Calculated properties

Task: estimate the DFT-PBE result for Ga_Sn in ZnSnO3 (zinc metastannate) (C2/m) (x_Ga = 16.7%).
Answer: lattice parameter a 11.43 angstrom, cell length b 3.232 angstrom, lattice parameter c 8.392 angstrom, average distance from the dopant site to its 6 nearest neighbors 2.045 angstrom and atomic volume change ΔΩ/Ω0 -1.213 %

Task: estimate the DFT-PBEsol result for tetragonal nickel chromite.
Answer: lattice parameter a 5.812 angstrom and lattice parameter c 8.211 angstrom
Measurements on NiCr2O4 (I41/amd) find a = 5.79, c = 8.546 Å (tetragonal distorted spinel, powder, 100 K, synchrotron XRD).

Q: What does DFT-r2SCAN give for Al substituting for Zn (site 2 of 2) in MgZn4O5 (I-4m2) (25% Al)?
A: The lattice parameter a is 3.201 angstrom, the lattice parameter c is 23.20 angstrom, the average distance from the dopant site to its 4 nearest neighbors is 1.829 angstrom and the atomic volume change ΔΩ/Ω0 is 0.301 %.

Task: estimate the DFT-PBEsol result for ordered Cd0.5Hg0.5Te (R3m).
Answer: lattice parameter a 4.604 angstrom and lattice parameter c 45.01 angstrom

Q: What does DFT-PBEsol give for InGaAlSb3 (P3m1)?
A: The lattice parameter a is 4.430 angstrom, the lattice parameter c is 10.88 angstrom, the ρ_calc is 5.181 g/cm3, the mean nearest-neighbor separation is 2.684 angstrom and the smallest interatomic separation is 2.659 angstrom.

Q: What does DFT-PBEsol give for GeHf2O8Si (Pm)?
A: The lattice parameter a is 4.530 angstrom, the cell length b is 3.033 angstrom, the lattice parameter c is 9.197 angstrom, the ρ_calc is 7.697 g/cm3, the mean nearest-neighbor separation is 1.901 angstrom and the conventional-cell β is 90.50 deg.

Q: What does DFT-r2SCAN give for F_O (next to 1 Hf and 1 Zr) in Ba2HfO6Zr (P4/mmm) (x_F = 8.33%)?
A: The lattice parameter a is 4.188 angstrom, the lattice parameter c is 8.478 angstrom, the average distance from the dopant site to its 2 nearest neighbors is 2.259 angstrom and the atomic volume change ΔΩ/Ω0 is 1.021 %.

Task: estimate the PBE+D3(BJ) result for ordered Sb2Se1.5Te1.5 (Cm).
Answer: lattice parameter a 19.49 angstrom, cell length b 4.148 angstrom, lattice parameter c 7.185 angstrom, ρ_calc 6.376 g/cm3, mean nearest-neighbor separation 2.890 angstrom and conventional-cell β 97.09 deg

Q: What does DFT-r2SCAN give for anatase-type zirconium dioxide (I4_1/amd)?
A: The lattice parameter a is 4.014 angstrom and the lattice parameter c is 10.70 angstrom.

Q: What does PBE+D3(BJ) give for Bi_S (next to 3 Ti) in ordered Hf0.5Ti0.5S2 (P-3m1) (substituted fraction x = 1/16)?
A: The lattice parameter a is 3.490 angstrom, the lattice parameter c is 11.63 angstrom, the average distance from the dopant site to its 3 nearest neighbors is 2.961 angstrom and the atomic volume change ΔΩ/Ω0 is 2.936 %.

Q: What does DFT-PBE give for Mn_Ni (site 1 of 3) in FeNi6 (R-3m) (x_Mn = 16.7%) (remark: doubtful)?
A: The lattice parameter a is 2.487 angstrom, the lattice parameter c is 42.82 angstrom, the average distance from the dopant site to its 12 nearest neighbors is 2.483 angstrom and the atomic volume change ΔΩ/Ω0 is -0.737 %.

Task: estimate the DFT-PBE result for In_Ge (site 8 of 13) in ordered Sn0.0625Ge0.8125Si0.125 (P3m1) (substituted fraction x = 1/39).
Answer: lattice parameter a 4.072 angstrom, lattice parameter c 27.05 angstrom, average distance from the dopant site to its 4 nearest neighbors 2.687 angstrom and atomic volume change ΔΩ/Ω0 0.761 %